Computed values

| Crystal | Space group | System | Functional | Remark | Result | lab value |
|---|---|---|---|---|---|---|
| Fe₃Pt₂Ni | C2/m | (010) facet, film thickness 7.9 Å | DFT-HSE06 | - | calculated bandgap 0.0 eV | - |
| Zr6PtGe2 | P31m | neutral Pt-on-Zr antisite (4-fold site), 27-atom cell, from the pure elements | DFT-HSE06 | doubtful: it includes the strain energy of another functional's geometry | E_f -0.6 eV | - |
| CaAu₂In₂ | - | (100) slab, thickness t ≈ 9 Å (ordered-cell indices) | HSE12 | - | work function Φ 3.9 eV | - |
| SrTa₄O₁₁ | P6₃22 | - | DFT-HSE06 | - | length of lattice vector a 6.254 Å; c lattice constant 12.33 Å | a = 6.254, c = 12.332 Å (295 K, diffraction) |
| Ta₅Nb₄Ru | P4/mmm | - | DFT-r2SCAN | - | formation energy -0.1 eV/atom | - |
| Rb₂WBr₆ | Fm3̄m | (111) facet, film thickness 17.9 Å | r2SCAN+SOC | - | average DOS within approximately ±0.2 eV of the Fermi level 1.010 states/eV per atom | - |
| IrPt₃Ge₄ | Pm | neutral platinum vacancy (site 1 of 3), supercell of 32 atoms | r2SCAN-L | - | average DOS within approximately ±0.4 eV of the Fermi level 0.278 states/eV per atom | - |
| SrSnTeO6 | P312 | (11-20) surface, 10.7 Å film | rVV10 | - | ionization potential 6.9 eV | - |
| Eu₂IrPt₃ | R3̄m | - | mBEEF | - | average DOS within approximately ±0.4 eV of the Fermi level 2.323 states/eV per atom; spin polarization near EF 82.10 %; maximum site-projected spin moment 6.666 Bohr magnetons | - |
| Fe₅Pt₄Pd | P2/m | - | EAM (force field) | - | lowest Γ-point phonon frequency excluding acoustic modes (imaginary reported as negative) 45.34 cm⁻¹ | - |
| TaNbWSi6 | Fmm2 | (100) surface, 6.9 Å film | r2SCAN+D3(BJ)-ATM+SOC | doubtful: it includes the strain energy of another functional's geometry | γ_surf 2.5 J/m^2 | - |
| TiRuRhIn | F4̄3m | (110) facet, film thickness 6.6 Å | DFT-r2SCAN | - | mean NN distance 2.595 Å; geometric slab thickness excluding atomic radii 5.199 Å; smallest interatomic separation 2.546 Å | - |
| Zr₆FeGaSn | P6̄ | - | DFT-r2SCAN | - | alloy formation enthalpy from the P6̄2m parent compounds Zr₆FeGa₂ and Zr₆FeSn₂ -0.479 meV atom⁻¹ | - |
| SrCuSb | P6₃/mmc | - | DFT-PBEsol | - | average DOS within approximately ±0.4 eV of the Fermi level 0.256 states/eV per atom; shear modulus (VRH average) 36.59 GPa; Young's modulus (Voigt–Reuss–Hill average) 89.67 GPa; Hill-averaged Poisson ratio 0.225; polycrystalline longitudinal sound velocity 4.147 km/s; transverse acoustic velocity vT in polycrystalline form 2.469 km/s | shear modulus 35 GPa (polycrystal, 99% dense, 295 K, sing-around ultrasonics), Young's modulus 85 GPa (polycrystal, 99% dense, 295 K, sing-around ultrasonics), longitudinal speed of sound 4.237 km/s (polycrystal, 295 K, ultrasonic pulse), transverse speed of sound 2.5 km/s (polycrystal, 295 K, ultrasonic pulse) |
| ordered Ba₀.₅Sr₀.₅Al₂O₄ | P1 | - | rigid-ion Morse (force field) | doubtful: the cell and its end members may not have kept one structure | alloy formation enthalpy from the C2 parent compounds SrAl₂O₄ and BaAl₂O₄ 3.373 meV atom⁻¹ | - |
| Hf5Pt3 | P63/mcm | neutral Hf vacancy (8-fold site), 32-atom cell | DFT-r2SCAN | - | average outward breathing displacement of the defect's nearest neighbours -0.097 Å; max. displacement of host atoms 0.377 Å | - |
| La₁₄YAl | P4/mmm | neutral lanthanum vacancy (site 2 of 5), supercell of 32 atoms | DFT-PBEsol | - | average DOS within approximately ±0.4 eV of the Fermi level 1.487 states/eV per atom | - |
| NaCuF₃ | Pnma | (100) facet, film thickness 5.6 Å | DFT (LDA) | - | net magnetic moment μ 0.0 μB/atom | - |
| Ta₄Cr₃C₇ | R3 | hafnium-on-tantalum substitution (site 1 of 2), site fraction 1/8 | DFT-PBEsol | - | average DOS within approximately ±0.4 eV of the Fermi level 0.515 states/eV per atom; spin polarization near EF 26.00 %; total spin moment per cell 9.133 Bohr magnetons; maximum site-projected spin moment 1.538 Bohr magnetons | - |
| Mg2Ir5AlB2 | P4/mbm | neutral C interstitial, 40-atom cell | DFT-r2SCAN | - | average DOS within approximately ±0.4 eV of the Fermi level 0.208 states/eV per atom | - |
| La₂Ir₃PdAl₄ | P4̄m2 | platinum-on-palladium substitution, site fraction 1/4 | DFT-r2SCAN | - | average DOS within approximately ±0.4 eV of the Fermi level 0.598 states/eV per atom | - |
| WPtNi₂ | I4̄m2 | (100) facet, film thickness 3.6 Å | vdW-DF3-opt1 | - | work function Φ 5.3 eV | - |
| Zn2SiO4 | R-3 | Sb substituting for Zn (site 2 of 2), 1 in 12 | DFT (LDA) | doubtful: it includes the strain energy of another functional's geometry | energy of substitution 3.7 eV | - |
| Ga2S5 | I4/m | - | PET-MAD-S 1.6 (machine-learned potential) | - | volume 21 A^3/atom | - |
| BiSbSeTe₂ | Cm | isolated sheet, 1-layer | vdW-DF | - | electron affinity 4.3 eV | - |
| FeGe₂ | P4₂/mnm | neutral iron vacancy, 24-site supercell, μ_Ge at the Ge-rich limit | AM05 | doubtful: it includes the strain energy of another functional's geometry | E_f 2.0 eV | - |
| Sr2CaGa2Ge2 | Immm | (010) surface, 4.6 Å film | DFT-HSE06 | doubtful: it includes the strain energy of another functional's geometry | γ_surf 0.8 J/m^2 | - |
| Ba₂BiNbO₆ | C2/m | (010) facet, film thickness 9.0 Å | HISS | - | ionization potential 5.1 eV | - |
| BaIn2O4 | I41/amd | P substituting for O, 1 in 16 | mBEEF | - | total spin moment per cell 1 Bohr magnetons; maximum site-projected spin moment 0.322 Bohr magnetons | - |
| TiTaC | R3m | - | rMS-RPBEl | - | average DOS within approximately ±0.4 eV of the Fermi level 0.629 states/eV per atom | - |
| Sc₄IrCu₂In | R3̄m | (112̄0) facet, film thickness 7.0 Å | DFT-r2SCAN | - | average DOS within approximately ±0.2 eV of the Fermi level 0.815 states/eV per atom | - |
| Mg₃Zn₄S₅Se₂ | R3m | neutral copper at an interstitial site, 42-atom supercell, elemental reference states | PET-OMat-S (machine-learned potential) | - | E_f 1.8 eV | - |